MnOsTi2 in Fm-3m, No. 225; DFT (r2SCAN); atomic volume 14.1 Å3/atom
Ag3Al8CsCu4Te16 in I-4, No. 82; DFT (r2SCAN); magnetization M 0.00 μB/atom
lanthanum zirconate pyrochlore; DFT (r2SCAN); E_form -3.81 eV per atom [experimental value: formation enthalpy = -4102 kJ/mol (powder, 298 K, high-temperature oxide melt drop solution calorimetry)]
PbZrO3 (lead zirconium oxide) in I4/m, No. 87; hybrid DFT (HSE06); theoretical band-gap energy 3.38 eV
Cu3AsSe2S2 in C2, (30-1) surface; DFT (r2SCAN); E_surf 0.31 J m-2
GeHf2N in P6_3/mmc, No. 194; DFT-PBEsol; atomic volume 14.9 Å3/atom
Ba15CuHf16O48 in I4mm; DFT-PBEsol; ρ_calc 8.30 g/cc; energy relative to the most stable decomposition products 20 meV/atom
As7Cu20O40P in P1, No. 1; r2SCAN+U; atomic volume 11.5 Å3/atom
ThW2Si2C in P4/mmm, (001) surface, sites: 1; RPA, on RPBE's structures; H adsorption energy (RPA) -0.72 eV
Ge4Sc2Ti3 in Pnma, No. 62, (101) face; DFT (r2SCAN); E_surf 1.55 J m-2
AsCu3Se4 in I-42m, No. 121; r2SCAN+rVV10; bulk modulus B 72 GPa
SrHf4Se8 in R-3m; DFT (r2SCAN); elongation of the Wulff shape 1; flatness of the crystal's equilibrium form 1.391; area fraction of the dominant facet family in the Wulff shape 38 %; weighted surface energy of the Wulff shape 0.43 J m-2; formation energy at a particle size of 5 nm -1.553 eV per atom; sphericity Ψ of the equilibrium particle shape 0.90
K2O3Pb2 in I2_13, No. 199; DFT (r2SCAN); magnetization M 0.00 μB/atom
Al4CoMg in Cmcm, No. 63, elements: metals; DFT (r2SCAN); energy cost of the most favourable interchange of two atoms of different species 0.32 eV
PoSr2Te in P4/nmm, No. 129; an estimate of Ce³⁺'s light (r2SCAN+U ΔSCF and a learned potential's force constants); estimated Stokes shift for trivalent cerium 0.05 eV; estimated PL linewidth of each Ce(III) doublet component at T = 300 K 83 meV
AlLa2Pt6 in P-3m1, No. 164, (0001) face; DFT (r2SCAN); adsorption energy of intact H2S (r²SCAN) -0.42 eV
Ag2GeHgSeTe3 in Cm, No. 8; r2SCAN+rVV10; theoretical band-gap energy 0.16 eV
Cu2HPd2 in P4/mmm, No. 123; DFT (r2SCAN); magnetization M 0.00 μB/atom
Al3La9N2 in P4/mmm, No. 123; DFT (r2SCAN); bulk modulus B 53 GPa
Tb2TeSe2 in Immm; the study of doping limits (r2SCAN+rVV10, against HSE06's band edges); n-type doping limit below the CBM -0.61 eV; p-type doping limit relative to the valence band maximum 0.61 eV
ZrRhSb in F-43m; DFT (r2SCAN); ε∞ (r2SCAN) 15.03
Cu2In2S3Se in C2, No. 5; r2SCAN+rVV10; magnetization M 0.00 μB/atom
As7Ga8P in F-43m, No. 216, H interstitial defect; the study of a defect in DD-RSH-CAM (with r2SCAN's lattice and size correction); DD-RSH-CAM donor ionization energy 0.57 eV; defect acceptor level above the VBM (DD-RSH-CAM) 1.06 eV; depth of the deepest CTL from the closest band edge (DD-RSH-CAM functional) 0.57 eV; DD-RSH-CAM defect formation energy of the +1 hydrogen interstitial at the valence band edge (relative to gaseous H2) 1.17 eV
Ga2Ge2O8Sr in P2_1/c, No. 14; hybrid DFT (HSE06); theoretical band-gap energy 5.16 eV
YInSe3 in Pnma; hybrid DFT (HSE06); theoretical band-gap energy 1.20 eV
CuLa5Ni4O20Sr5 in P1, No. 1; r2SCAN+U (remark: the magnetic order is undecided); highest magnetic moment on any atom 1.29 μB; saturation magnetization 0.05 T; magnitude of the spin polarisation of the Fermi-level density of states 100 %
O10Ru3Sr2 in P-1, No. 2; DFT (r2SCAN); E_form -1.64 eV per atom
GaGeSe3 in P-31m, No. 162; DFT (r2SCAN); ε∞ (r2SCAN) 9.20
CsCu2Se4Ta in Ama2, No. 40; r2SCAN+rVV10; bulk modulus B 25 GPa
Ca3Cr2O12Ti3 in Ia-3d, No. 230; r2SCAN+U (remark: the magnetic order is undecided); magnetization M 0.07 μB/atom
S3TaTl in Pnma, No. 62; DFT (r2SCAN); atomic volume 23.7 Å3/atom [experimental value: volume = 22.97 Å³/atom (diffraction)]
Ca2Sb2O7 (calcium pyroantimonate) in Imma, No. 74; DFT (r2SCAN); ρ_calc 5.17 g/cc; energy relative to the most stable decomposition products -81 meV/atom; cohesive energy Ec 5.01 eV per atom